Formula; Space group; Case; Functional; Remark; Result; lab value
rhombohedral TlHCl2; R-3m; -; BEEF-vdW; -; E_form -0.8 eV per atom; -
trigonal Li2TiN2; P-3m1; -; PBEsol; -; frequency of the lowest Γ-point optical mode (negative values denote imaginary frequencies) 137.3 1/cm; -
tetragonal MgLaGa2; P4/mmm; -; SCAN; -; average volume per atom 23 Å^3/atom; -
Ag2HfWO6; R-3; -; HSE06; -; incompressibility 174 GPa; -
rhombohedral CdZn4SSe4; R3m; -; PET-OMat-S (machine-learned potential); -; "c44 21.18 GPa; Poisson's ratio (Voigt–Reuss–Hill average) 0.305; longitudinal sound velocity vl (polycrystalline) 4.170 km s⁻¹; shear sound speed (polycrystalline) 2.209 km s⁻¹; elastic Debye temperature θD 254.5 K"; -
hexagonal NaCdAs; P-6m2; -; LDA; without LO-TO splitting; maximum zone-center phonon frequency (no LO-TO splitting) 219 1/cm; -
rhombohedral LiIrTe2; R-3m; -; HSE06; -; "calculated lowest direct bandgap 1.629 eV; hole eff. mass (directional harmonic avg.) 0.564 m₀; Hill-averaged shear modulus GH 22.10 GPa; E_Hill 57.47 GPa; c11 132.4 GPa; c12 47.56 GPa"; -
tetragonal Bi2O2Se; I4/mmm; +1% (100) biaxial strain; HISS; -; "calculated lowest direct bandgap 2.455 eV; elastic strain energy 1.802 meV/atom; mean in-plane stress (negative in compression) 1.577 GPa"; -
tetragonal CrFe5Ir2N2; I4/mmm; -; HSE06; doubtful; calculated band gap 0.0 eV; -
tetragonal ordered Sc0.5In0.5N; P4/nmm; -; SevenNet-0 (machine-learned potential); -; "c44 100.9 GPa; Poisson's ratio (Voigt–Reuss–Hill average) 0.283; longitudinal sound velocity vl (polycrystalline) 6.886 km s⁻¹; shear sound speed (polycrystalline) 3.787 km s⁻¹; elastic Debye temperature θD 545.6 K"; -
tetragonal Hf2Sn; I4/mcm; -; r2SCAN; -; ρ(300 K) 40 micro-ohm cm; -
SrPd2In5; Immm; -; r2SCAN; -; "density of states N(E) averaged over approximately EF ± 0.2 eV 0.306 states/eV per atom; Hill-averaged shear modulus GH 28.69 GPa; E_Hill 75.11 GPa; Poisson's ratio (Voigt–Reuss–Hill average) 0.309; longitudinal sound velocity vl (polycrystalline) 3.675 km s⁻¹; shear sound speed (polycrystalline) 1.932 km s⁻¹"; -
monoclinic Cs2RbCdF6; C2/m; -; HSE06; -; E_form -2.3 eV per atom; -
TiNbRu2; Fm-3m; -; PET-OMAD-S (machine-learned potential); -; "longitudinal sound velocity vl (polycrystalline) 5.773 km s⁻¹; shear sound speed (polycrystalline) 2.726 km s⁻¹; elastic Debye temperature θD 371.6 K"; -
monoclinic Y4AlGaN6; C2/m; -; r2SCAN; -; calculated band gap 1.3 eV; -
tetragonal Cu3Sc; I4/mmm; -; r2SCAN+SOC; -; "density of states N(E) averaged over approximately EF ± 0.2 eV 0.407 states/eV per atom; Fermi-surface average of vF 5.420 10⁵ m/s"; -
monoclinic Lu2NbBiO8; C2; -; SevenNet-0 (machine-learned potential); -; average volume per atom 13 Å^3/atom; -
BaGeSb; P-6m2; on the lattice of BaGeAs; HSE06; -; density of states N(E) averaged over approximately EF ± 0.2 eV 0.436 states/eV per atom; -
3R-MoS2; -; -; r2SCAN+D3(BJ); doubtful: two programs disagree under rev-vdW-DF2; κph ∥ c at 300 K 3.743 W/mK; MoS2 (P63/mmc): thermal conductivity 4 W/(m K) (along c, bulk)
rhombohedral CuTaO3; R-3; -; HSE06; -; calculated band gap 3.2 eV; CuTaO3 (R-3c): band gap 2.23 eV (powder, diffuse reflectance)
orthorhombic ordered Ba0.5Sr0.5O2; Cmmm; +1% biaxial strain in (100), no Poisson relaxation; HSE06; -; calculated lowest direct bandgap 4.230 eV; -
hcp Ag; P6_3/mmc; +6.75% shear deformation between [0001] and [11-20]; HSE06; -; calculated band gap 0.0 eV; unstrained Ag (phase not stated): band gap 0 eV (a metal, no gap)
monoclinic InGa2Te2Se; Cm; -; PBEsol+D3(BJ); doubtful: it includes the strain energy of another functional's geometry; E_form -0.3 eV per atom; -
monoclinic CsRbLi2Sn2S4; Cm; -; MACE-MPA-0 (machine-learned potential); without LO-TO splitting; maximum zone-center phonon frequency (no LO-TO splitting) 401 1/cm; -
tetragonal KGaGeS4; I-4; -; LDA; -; "c13 17.50 GPa; c33 35.63 GPa; c44 12.89 GPa; Poisson's ratio (Voigt–Reuss–Hill average) 0.263; longitudinal sound velocity vl (polycrystalline) 3.948 km s⁻¹; shear sound speed (polycrystalline) 2.239 km s⁻¹"; -
cubic ScCu4In; F-43m; uniaxial [001] strain of +0.8%; PBEsol; -; average volume per atom 14 Å^3/atom; -
orthorhombic NiRh2; Immm; in the IrRh2 lattice; SCAN+rVV10; -; "density of states N(E) averaged over approximately EF ± 0.2 eV 1.357 states/eV per atom; Fermi-surface average of vF 2.763 10⁵ m/s; spin polarization around the Fermi energy 13.43 %; maximum site-projected spin moment 0.926 μ_B"; -
tetragonal Zr2PdSb3; P-4m2; -1.5% (001) biaxial strain; r2SCAN; without LO-TO splitting; maximum zone-center phonon frequency (no LO-TO splitting) 198 1/cm; -
cubic HfTaAl4; F-43m; in the HfZrAl4 lattice; r2SCAN; -; ρ(300 K) 26 micro-ohm cm; -
triclinic ScInGeAl; P-1; -; HISS; -; average volume per atom 19 Å^3/atom; -
Ba2MgCrO6; Fm-3m; -; PBEsol; -; "crystal density 6.061 g cm⁻³; mean nearest-neighbour (NN) spacing 2.057 Å; lattice parameter along the a axis 7.883 Å; mean bond length between the Ba site and its 12 nearest neighbours 2.790 Å"; -
hexagonal Au3Ag3Sn2; P-6m2; -; r2SCAN; -; average volume per atom 19 Å^3/atom; -